formula	symmetry	system	method	remark	result	observed
In4Co4BiSb3	P-43m	+2% uniaxial strain along [110]	HSE	-	theoretical band-gap energy 0.0 eV	-
Li5GaO4	P2/m	-	r²SCAN	-	heat of formation -2.1 eV atom⁻¹	-
Ti4O	Pm-3m	-	MACE-MPA-0 (machine-learned potential)	-	volume 14 Å³ per atom	-
TaIrGa5	P4/mmm	-	HSE	doubtful	density of states N(E) averaged over approximately EF ± 0.2 eV 0.307 states/eV per atom	-
CuAg	Fd-3m	-	WC	doubtful	density of states N(E) averaged over approximately EF ± 0.2 eV 0.317 states/eV per atom	-
Sr4N2Se	Cmcm	-	GGA-PBEsol	-	K0 54 GPa	-
HfSeTe	P3m1	at 6 GPa	rVV10	without LO-TO splitting	ω_max(Γ) 223 cm⁻¹	-
C2F6S	P2_1/m	at 2 GPa	HSE06+D3(BJ)	-	theoretical direct gap Eg,dir 6.976 eV	-
NaCl-type InTe	-	-	HSE	-	density of states N(E) averaged over approximately EF ± 0.4 eV 0.415 states/eV per atom	-
Ca2CO4	Pnma	on the lattice of Ca2SiO4	HSE	-	theoretical band-gap energy 4.9 eV	-
MoGe	P2_13	-	MACE-MPA-0 (machine-learned potential)	-	volume 16 Å³ per atom	-
Na2YBiTe3Se	Pm	-1% biaxial strain in the (010) plane	PET-MAD-S 1.6 (machine-learned potential)	-	strain energy Es 1.296 meV atom⁻¹; mean in-plane stress σ∥ (positive = tensile) -0.650 GPa	-
NbRuPtPd	Pmmm	-	TM	-	volume 15 Å³ per atom	-
Ti7In	Fm-3m	-	GGA-PBEsol	doubtful: the average over energy may be far from the value at the Fermi level itself, and can even change the other way	density of states N(E) averaged over approximately EF ± 0.2 eV 1.447 states/eV per atom	-
Ga4AsBi3	P-43m	-	HSE	-	Poisson's ratio from the Hill-averaged bulk and shear moduli 0.248; aggregate compressional wave velocity VP 3.544 km s⁻¹; vt (polycrystal) 2.052 km s⁻¹; Debye temperature derived from elastic moduli 219.3 K	-
Pd7Ga	Fm-3m	-	r²SCAN	without LO-TO splitting	ω_max(Γ) 241 cm⁻¹	-
CaSnTe2	R-3m	-	HSE	-	volume 33 Å³ per atom	-
V2CGe	R3m	-	SG4	-	theoretical band-gap energy 0.0 eV	V2CGe (MAX phase, P63/mmc): band gap 0 eV (a metal, no gap)
SrPtZn	P-6m2	-	r²SCAN	-	a 4.350 Å; cell parameter along the c axis 4.321 Å; density 8.163 g/cm^3; average distance from each atom to its closest neighbor 2.779 Å	-
Ag6N2O6SeS	R3	-	PBEsol+D3(BJ)	-	conduction-band effective mass 0.59 m0	-
Nb2AuC	R-3m	-	DFT-LDA	-	lowest q = 0 optical phonon frequency ν_opt (minus sign if imaginary) 79.59 cm⁻¹	-
Cu3TaS2Te2	Cmm2	at 2 GPa	r²SCAN	-	static dielectric constant ε0 8	-
CsRbNa2Zr2O6	Amm2	-	r²SCAN	-	static dielectric constant ε0 9	-
HfTiSn	I4mm	-	GGA-PBEsol	without LO-TO splitting	ω_max(Γ) 233 cm⁻¹	-
NaHf2N3	P-3m1	-0.5% biaxial strain in the (0001) plane	PET-MAD-S 1.6 (machine-learned potential)	-	strain energy Es 1.036 meV atom⁻¹; mean in-plane stress σ∥ (positive = tensile) -2.594 GPa	-
RbLiMgS2	I-4m2	on the lattice of KLiMgS2	TPSSh	-	theoretical direct gap Eg,dir 4.434 eV	-
rock-salt InN	Fm-3m	-1.5% uniaxial strain along [110]	r²SCAN	-	volume 13 Å³ per atom	unstrained InN (P63mc): volume 15.39 Å³/atom (diffraction)
Cs2PuCl6	P-3m1	-	TM	-	max. atomic spin moment ms 4.273 μ_B	-
GaAl2BP4	Amm2	-	GFN1-xTB (tight binding)	-	volume 19 Å³ per atom	-
Na4RaP2	R-3m	-3% uniaxial strain along [1-100]	r²SCAN	-	lowest q = 0 optical phonon frequency ν_opt (minus sign if imaginary) 53.94 cm⁻¹	-
TiPt2Se5Te	Cm	on the lattice of ZrPt2Se5Te	rVV10	-	lowest q = 0 optical phonon frequency ν_opt (minus sign if imaginary) 30.68 cm⁻¹	-
Co4Al3Sn	P4/mmm	on the lattice of Co4Al3Ge	HSE	-	net magnetization 0.3 μ_B/atom	-